Formula & Space group & System & Functional & Remark & Result & observed \\
\hline
perovskite SrHfS3 & No. 62 & - & r2SCAN+rVV10 & - & bulk modulus 81 GPa & - \\
MgNi8Pt19Ag6Au2 & No. 164 & - & r2SCAN & the magnetic order is undecided & largest atomic moment 1.15 μB; magnetisation 0.00 T; size of the spin polarisation at Fermi level 0.00 %; lead of parallel spins over the best other order -2 meV per magnetic atom & - \\
Mg6SbAsN2 & Fm-3m & - & r2SCAN+rVV10 & - & formation energy -0.84 eV/atom & - \\
Ba10Ru2O13 (barium ruthenium oxide) & No. 65 & - & r2SCAN & - & largest atomic moment 1.33 μB; magnetisation 0.00 T; size of the spin polarisation at Fermi level 0.00 %; lead of parallel spins over the best other order -40.5 meV per magnetic atom & - \\
Cs3SiF7 & No. 127 & - & r2SCAN+rVV10 & - & volume 18.5 Å³/atom & volume 19.35 Å³/atom (diffraction) \\
Li3Sb(OH)6Cl2 & No. 166 & (01-15) surface & r2SCAN & - & surface energy 0.29 J/m2 & - \\
Co6NbTe3 (cobalt niobium telluride) & No. 11 & - & r2SCAN & - & calculated band gap 0.00 eV & - \\
RbTaNb2O8 & Cmc21 & - & r2SCAN+rVV10 & - & density 5.19 g/cm³; energy above competing phases 18 meV/atom; cohesive energy 6.72 eV/atom & - \\
CuMgBeAlS4 & No. 7 & - & r2SCAN & - & hole mass in the lightest direction 2.92 mₑ; hole mass in the heaviest direction 7.32 mₑ; holes' distance to the next band at their edge 0.04 eV & - \\
Fe2OsRh intermetallic & No. 225 & - & r2SCAN & - & volume 13.1 Å³/atom & - \\
Ba4NiO5 (barium nickel oxide) & No. 71 & - & r2SCAN & - & bulk modulus 88 GPa & - \\
SrW6O12 (strontium tungsten oxide) & No. 148 & - & HSE06 & - & calculated least direct gap 3.05 eV & - \\